DFT results

| formula | space group | case | theory | remark | theoretical VBM–CBM gap [eV] | lab value |
|---|---|---|---|---|---|---|
| NiIrRu2Si8 | P2/m | - | PBEsol | - | 0.0 | - |
| AgCuPdSn | Pmn21 | - | MS2 | - | 0.0 | - |
| Pb2Fe3Hf3Ge | P-6 | - | PBEsol | - | 0.0 | - |
| α-Sn | Fd-3m | (001) surface, 4.9 Å film, hydrogen-capped | LDA | - | 1.7 | bulk Sn (α (gray tin), Fd-3m): band gap 0.0 eV (zero-gap) |
| Al4GaIn3 | Pm | - | LDA | - | 0.0 | - |
| Sn3S2Se4 | Cm | - | HSE06@PBE | - | 1.2 | - |
| iron arsenic sulfide (FeAsS) | P2_1/c | (010)-oriented surface, slab thickness = 11.2 Å | PBEsol | doubtful: the gap is so narrow that the bands may be crossed or inverted | 0.1 | bulk FeAsS (P21/c): band gap 0.78 eV |
| YbNaS2(11-20) surface | R-3m | slab thickness = 7.7 Å | HSE06 | 4f levels left out | 3.6 | bulk YbNaS2 (R-3m): band gap 2.7 eV (optical absorption) |